triclinic KLi₄NbO₅ (P-1) | r2SCAN meta-GGA (remark: without LO-TO splitting) | highest phonon wavenumber at q = 0 (without LO–TO splitting) 818 1/cm
Ba4Cu2O7 (P21/c) | r2SCAN meta-GGA (remark: without LO-TO splitting) | highest phonon wavenumber at q = 0 (without LO–TO splitting) 596 1/cm
monoclinic Li₅ReO₆ (C2/m) | r2SCAN meta-GGA (remark: without LO-TO splitting) | highest phonon wavenumber at q = 0 (without LO–TO splitting) 814 1/cm
orthorhombic Mg(OH)F (Pnma) | r2SCAN meta-GGA (remark: without LO-TO splitting) | highest phonon wavenumber at q = 0 (without LO–TO splitting) 3814 1/cm
triclinic ZnV₂O₆ (P-1) | r2SCAN meta-GGA (remark: without LO-TO splitting) | highest phonon wavenumber at q = 0 (without LO–TO splitting) 1015 1/cm [expt.: ZnV2O6 (C2/m): highest zone-centre phonon 914 cm⁻¹ (powder, Raman)]
o-MAX TiMo₂AlC₂ | r2SCAN meta-GGA (remark: without LO-TO splitting) | highest phonon wavenumber at q = 0 (without LO–TO splitting) 725 1/cm [expt.: highest zone-centre phonon 704.2 cm⁻¹ (powder, Raman)]
CaAgRhF6 (P42nm) | r2SCAN meta-GGA (remark: has imaginary modes; without LO-TO splitting) | highest phonon wavenumber at q = 0 (without LO–TO splitting) 553 1/cm
Ba3Ir2H12 (P-3m1) | r2SCAN meta-GGA (remark: without LO-TO splitting) | highest phonon wavenumber at q = 0 (without LO–TO splitting) 2055 1/cm
orthorhombic BaLa₂CrO₅ (Immm) | PBEsol+U (remark: has imaginary modes; without LO-TO splitting) | highest phonon wavenumber at q = 0 (without LO–TO splitting) 710 1/cm
orthorhombic Mn₃Fe (Pmmm) | r2SCAN meta-GGA (remark: has imaginary modes; without LO-TO splitting) | highest phonon wavenumber at q = 0 (without LO–TO splitting) 259 1/cm
triclinic BaMo(BO₃)₂ (P-1) | r²SCAN+U (remark: without LO-TO splitting) | highest phonon wavenumber at q = 0 (without LO–TO splitting) 1278 1/cm
monoclinic Co(OH)₂ (C2/m) | r²SCAN+U+rVV10 (remark: has imaginary modes; without LO-TO splitting) | highest phonon wavenumber at q = 0 (without LO–TO splitting) 3762 1/cm [expt.: Co(OH)2 (P-3m1): highest zone-centre phonon 3630 cm⁻¹ (powder, 295 K, infrared absorption)]
monoclinic CaP₂ (P2₁/c) | r2SCAN meta-GGA (remark: without LO-TO splitting) | highest phonon wavenumber at q = 0 (without LO–TO splitting) 439 1/cm
tetragonal SrPt₂Ge₂ (P4/nmm) | r2SCAN meta-GGA (remark: has imaginary modes; without LO-TO splitting) | highest phonon wavenumber at q = 0 (without LO–TO splitting) 209 1/cm
monoclinic Mg₂NiO₃ (C2/m) | r²SCAN+U (remark: without LO-TO splitting) | highest phonon wavenumber at q = 0 (without LO–TO splitting) 575 1/cm
orthorhombic MnNb₂O₆ (Pbcn) | r²SCAN+U (remark: without LO-TO splitting) | highest phonon wavenumber at q = 0 (without LO–TO splitting) 863 1/cm